DFT results

tin zinc sulfide SnZnS2 (space group #156) by LDA => volume 21.8 A^3/atom
intermetallic AgCd (space group #123) by CHGNet 0.3.0 (machine-learned potential) => volume 19.5 A^3/atom [observed: AgCd (Pm-3m): volume = 18.46 Å³/atom (diffraction)]